Calculated properties

1. HfSiO4 (I41/amd), (110) surface, 7.0 Å film: HSE06@PBE theoretical bandgap energy 5.99 eV [measured: bulk HfSiO4 (amorphous): band gap = 6.0 eV]
2. 2H-WTe2, nanosheet, layer number N = 1: MS2 theoretical bandgap energy 1.11 eV [measured: WTe2 (1T' monolayer, Pmn21): band gap = 0.06 eV (monolayer, film, doped, ARPES)]
3. MgZnO2 (P3m1), (11-20) surface, 9.9 Å film: HSE06@PBE theoretical bandgap energy 3.75 eV [measured: Mg0.5Zn0.5O (alloy): band gap = 4.5 eV (film, metastable solid solution)]
4. HfZrSeS3O2, nanosheet: HSEsol theoretical bandgap energy 2.24 eV
5. sphalerite-type CdSe(110) surface, film 11.0 angstroms in thickness: HSE06@PBE theoretical bandgap energy 1.91 eV [measured: bulk CdSe (zincblende, F-43m): band gap = 1.7 eV (300 K)]
6. Li3GaAl2O6 (C2/m): GGA-PBE theoretical bandgap energy 4.71 eV
7. LiInF4 (Cmmm): HSE06 hybrid DFT theoretical bandgap energy 6.65 eV
8. rock-salt AgI: GGA-PBEsol theoretical bandgap energy 0.38 eV [measured: AgI (wurtzite, P63mc): band gap = 2.8 eV (300 K)]
9. cubic WO3: GGA-PBEsol theoretical bandgap energy 0.41 eV [measured: WO3 (monoclinic I (γ-WO3), P21/c): band gap = 2.79 eV (powder, sheet-like crystals, mainly {002} facets)]
10. Rb4CaCd3Cl12 (Im-3m): HSE06@PBE theoretical bandgap energy 4.19 eV
11. Y2Hf2O7 (C2/m), (010) surface, 4.7 Å film: HSE03 theoretical bandgap energy 4.24 eV
12. B2 IrAl (Pm-3m): r²SCAN+rVV10 theoretical bandgap energy 0.00 eV
13. ordered Ga0.5Al0.5As (P3m1): HSE06 hybrid DFT theoretical bandgap energy 1.55 eV
14. Y6GaBCPb (P4mm): TPSS theoretical bandgap energy 0.00 eV
15. GaAlO3 (R-3), (11-20) surface, 7.4 Å film: HSE06@PBE theoretical bandgap energy 3.90 eV [measured: GaAlO3 (alloy, R-3c): band gap = 6.45 eV (film, XPS energy-loss onset)]
16. tetragonal BiOCl (P4/nmm), sheet, 1 layer: PBEsol+D3(BJ) theoretical bandgap energy 2.66 eV [measured: bulk BiOCl (P4/nmm): band gap = 3.46 eV (298 K, indirect, optical absorption)]